Q: What does r2SCAN+rVV10 with independent particles and HSE06's gap, where absorption reaches 1 per μm give for BaAl4Se7 [Pc] (on the r2SCAN+rVV10 structure)?
A: The theoretical E$_{g}$^opt is 3.74 eV.

Q: What does BLYP give for γ-AlTi?
A: The orientation-averaged shear modulus G is 61.1 GPa, the E$_{iso}$ is 153 GPa, the polycrystalline Poisson's ratio ν is 0.254, the C$_{11}$ is 179 GPa, the C$_{12}$ is 60.3 GPa and the C$_{13}$ is 75.0 GPa.
In the lab, AlTi (γ, P4/mmm) shows a shear modulus of 75.7 GPa (298 K), a Young's modulus of 175 GPa and a Poisson's ratio of 0.238.

Q: What does DFT (PBEsol) give for GdAs [Fm-3m]?
A: The heat of formation is -1.55 eV atom⁻¹.
Measurements on GdAs (Fm-3m) find a formation enthalpy of -74.4 kcal/mol (NaCl structure).

Task: estimate the vdW-DF2 result for orthoferrite SmFeO3 [Pnma] (remark: 4f moments left out).
Answer: Fe spin magnetic moment m$_{s}$ 3.55 μB
In experiments on it, the ordered moment is 3.692 μB (single crystal, for Fe, single-crystal neutron diffraction at 300 K).

Task: estimate the HSE06+D3 result for rutile MgF$_{2}$ [P4$_{2}$/mnm].
Answer: theoretical E$_{g}$ (direct) 9.56 eV
Experimentally, it has a band gap of 12.0 eV.

Q: What does hybrid DFT (HSE06) give for skutterudite CoSb$_{3}$?
A: The theoretical E$_{g}$ (direct) is 0.79 eV.
Experiment gives it a band gap of 0.23 eV (skutterudite).

Task: estimate the DFT (PBE) result for Tl$_{2}$TeBr$_{6}$ [P4/mnc].
Answer: heat of formation -0.62 eV atom⁻¹

Task: estimate the DFT (r2SCAN) result for In$_{2}$BP$_{3}$O$_{12}$ [P6$_{3}$/m].
Answer: heat of formation -2.29 eV atom⁻¹

Q: What does r2SCAN+D4 give for LaOs2 [P63/mmc]?
A: The volume per atom is 19.0 Å^3/atom.
As measured, LaOs2 (Fd-3m) has a volume of 19.29 Å³/atom (diffraction).

Task: estimate the PBE0 result for LuNaS$_{2}$ [R-3m] (r2SCAN-optimized structure).
Answer: theoretical energy gap 3.97 eV

Task: estimate the hybrid DFT (HSE06) result for Lu2O3 [Ia-3].
Answer: bulk modulus 159 GPa
As measured, it has a bulk modulus of 139.74 GPa (Mn2O3 type, polycrystal, 293 K, adiabatic, 96% dense, resonance).

Q: What does rev-vdW-DF2 give for rock-salt KBr [Fm-3m]?
A: The heat of formation is -1.81 eV atom⁻¹.
In the lab, it shows a formation enthalpy of -392.17 kJ/mol, or -2.0323 eV/atom (298 K).

Q: What does vdW-DF-cx give for Cu$_{3}$Bi$_{6}$S$_{10}$I [Pnma]?
A: The heat of formation is -0.37 eV atom⁻¹.

Q: What does B3LYP give for ZnEu$_{2}$Ge$_{2}$OS$_{6}$ [P-42$_{1}$m]?
A: The net magnetization is 1.17 μ_B/atom.

Q: What does DFT (PBEsol) give for calcite CaCO$_{3}$ (remark: of the electrons alone, at long wavelengths)?
A: The refr. index is 1.67 and the n$_{max}$ − n$_{min}$ is 0.189.
In experiments on CaCO3 (R-3c), the refractive index is 1.6 (calcite, approximate) and the size of the birefringence is 0.17 (calcite, at 589 nm).

Task: estimate the rev-vdW-DF2 result for CrOCl [Pmmn].
Answer: volume per atom 15.8 Å^3/atom

Task: estimate the PBE+D3 result for WAl$_{6}$Ca$_{4}$O$_{16}$ [I-43m] (remark: D3 may have made this false).
Answer: C$_{33}$ 107 GPa, C$_{44}$ 51.5 GPa and C$_{66}$ 51.5 GPa

Q: What does DFT-LDA give for cyanospinel K$_{2}$CdC$_{4}$N$_{4}$?
A: The theoretical energy gap is 5.84 eV.

Task: estimate the DFT (PBE) result for C15 ScAl2 [Fd-3m].
Answer: heat of formation -0.48 eV atom⁻¹
As measured, it has a formation enthalpy of -141.6 kJ/mol (reaction calorimetry).

Task: estimate the revPBE+D3 result for YbNaP$_{2}$S$_{6}$ [P-1].
Answer: unit-cell edge length a 6.681 Å, length of lattice vector b 6.939 Å, lattice constant c 8.978 Å, unit-cell parameter α 88.46 deg, interaxial angle β 87.12 deg and interaxial angle gamma 89.37 deg

Task: estimate the HSE06+D3 result for PtCaO$_{3}$ [Cmcm].
Answer: theoretical energy gap 3.24 eV

Q: What does BEEF-vdW give for tetragonal spinel Mn$_{3}$O$_{4}$?
A: The orientation-averaged shear modulus G is 42.6 GPa, the E$_{iso}$ is 113 GPa, the polycrystalline Poisson's ratio ν is 0.329, the C$_{11}$ is 232 GPa, the C$_{12}$ is 74.8 GPa and the C$_{13}$ is 78.3 GPa.

Q: What does vdW-DF2 give for bixbyite-type Tm$_{2}$S$_{3}$?
A: The unit-cell edge length a is 12.778 Å.
In the lab, it shows a = 12.489 Å (diffraction).

Q: What does r2SCAN+rVV10 give for La3S4 [I-43d]?
A: The volume per atom is 23.7 Å^3/atom.
Experiment gives it a volume of 23.52 Å³/atom (diffraction).

Task: estimate the HSE06, corrected for spin-orbit coupling result for PbTl$_{4}$Te$_{3}$ [I4/mcm].
Answer: theoretical energy gap 0.08 eV
As measured, it has a band gap of 0.19 eV (tetragonal, single crystal, ellipsometry / UV-vis diffuse reflectance).

Task: estimate the DFT (PBE) result for MnCsBr$_{3}$ [P6$_{3}$/mmc].
Answer: orientation-averaged shear modulus G 4.74 GPa, E$_{iso}$ 12.5 GPa, polycrystalline Poisson's ratio ν 0.317, C$_{11}$ 19.4 GPa, C$_{12}$ 7.0 GPa and C$_{13}$ 4.4 GPa

Task: estimate the LAK result for monoclinic MoO$_{2}$ [P2$_{1}$/c].
Answer: theoretical energy gap 0.00 eV

Q: What does revTPSS give for C15 Co$_{2}$Hf?
A: The heat of formation is -0.37 eV atom⁻¹.
As measured, it has a formation enthalpy of -118.2 kJ/mol, or -0.4084 eV/atom (298 K, direct synthesis calorimetry).

Q: What does LAK give for gamma′-Fe4N [Pm-3m]?
A: The unit-cell edge length a is 3.860 Å.
Experimentally, it has a = 3.801 Å (γ', N-rich limit of homogeneity range).

Q: What does DFT (r2SCAN) give for D019 YAl3 [P63/mmc]?
A: The volume per atom is 19.6 Å^3/atom.

Task: estimate the r2SCAN0 result for Nd$_{3}$Te$_{4}$ [I-43d].
Answer: unit-cell edge length a 9.524 Å
In the lab, it shows a = 9.43 Å (diffraction).

Q: What does rev-vdW-DF2 give for CuCdSe$_{2}$O$_{6}$ [P2$_{1}$/c]?
A: The Cu spin magnetic moment m$_{s}$ is 0.59 μB.